Within LDA, Ti2Sn (space group P6_3/mmc) is found to have an atomic volume of 17.3 A^3/atom. When it is measured, the volume is 17.81 Å³/atom (diffraction). VWS2Se2 (space group P-3m1) was studied in r2SCAN+D3(BJ), where its magnetization M equals 0.16 μB per atom. Within r²SCAN, YSiGe (space group P6_3/mmc) is found to have an enthalpy of formation of -0.52 eV/atom. Ti3Mo2C2N3 (space group R3m) (at a pressure of 16 GPa) was studied in AM05, where its mean density of states in a window of roughly ±0.2 eV centred on E_F equals 0.412 states/eV per atom. Within HSE, Ni5AgCu4In2 (space group Cm) is found to have an enthalpy of formation of 0.05 eV/atom. Within MACE-MPA-0 (machine-learned potential), PdFe5B2 (space group Immm) is found to have an incompressibility of 166 GPa. MgPbSn2Te4 (space group Imma) (Imma site ordering, fraction of unlike pairs = 46%) was studied in HSE (remark: doubtful: it includes the strain energy of another functional's geometry), where its energy relative to the ordered P2/m structure equals -0.064 meV per atom. CaFe7O12 (space group Im-3) was studied in SevenNet-0 (machine-learned potential) (remark: not the ground state), where its atomic volume equals 10.7 A^3/atom. Within LDA, cyclohexasulfur (sulfur) is found to have a photon energy at which the absorption coefficient reaches 10 μm⁻¹ of 2.912 eV, a reflectance R at λ = 589 nm of 21.32 %, a 589 nm refractive index of 2.715, an extinction coefficient at 589 nm of 0.008, a 193 nm refractive index of 1.810 and an extinction coefficient at 193 nm of 0.506. As measured, S (Fddd) has a refractive index of 2.038 (native sulphur). Within QSGW, SrZrTeO6 (space group P312) is found to have a calculated E_g of 6.36 eV. ScZr3Cu4 (space group P4/mmm) was studied in GGA-PBEsol, where its atomic volume equals 16.7 A^3/atom. Within GGA-PBEsol, MnAuZn6 (space group P4/mmm) (AFM, alternating (001) planes) is found to have a cell length a of 3.878 Å, a cell length c of 7.412 Å, a D_calc of 9.594 g/cm3 and a mean distance to the closest neighbouring atom of 2.656 Å.